Computed values

tetragonal Ga₂PdIrSr (space group I4̄m2, no. 119) by r2SCAN -> volume 19.4 Å³/atom
orthorhombic PuAuFrSe₃ (space group Cmcm, no. 63) by r2SCAN+rVV10 -> volume 30.3 Å³/atom
Pb8O3(B2O5)(BO3)2 (space group Aea2) by r2SCAN -> volume 16.4 Å³/atom; vs experiment: volume 15.97 Å³/atom (296 K, diffraction)
tetragonal In₄MgSc₃ (space group I4/mmm, no. 139) by r2SCAN -> volume 22.1 Å³/atom
hexagonal In₆IrSb₂ (space group P6̄2m, no. 189) by r2SCAN+rVV10 -> volume 24.4 Å³/atom
La2Mg4IrPt (space group Amm2) by r2SCAN -> volume 23.2 Å³/atom
tetragonal In₂ScBa (space group P4/mmm, no. 123) by r2SCAN -> volume 29.3 Å³/atom
cubic U₂Ce₂O₇ (space group Fd3̄m, no. 227) by r2SCAN+U -> volume 15.7 Å³/atom
monoclinic Au₂AgCsSe₂ (space group C2/m, no. 12) by r2SCAN+rVV10 -> volume 29.7 Å³/atom
C14 SrMg2 (space group P63/mmc) by r2SCAN -> volume 31.4 Å³/atom; vs experiment: volume 31.40 Å³/atom (diffraction)
cubic Sn₄Ir₄La₃ (space group I4̄3m, no. 217) by r2SCAN -> volume 23.9 Å³/atom
trigonal TaCu₂Sr₃O₉ (space group P3̄m1, no. 164) by r2SCAN -> volume 11.8 Å³/atom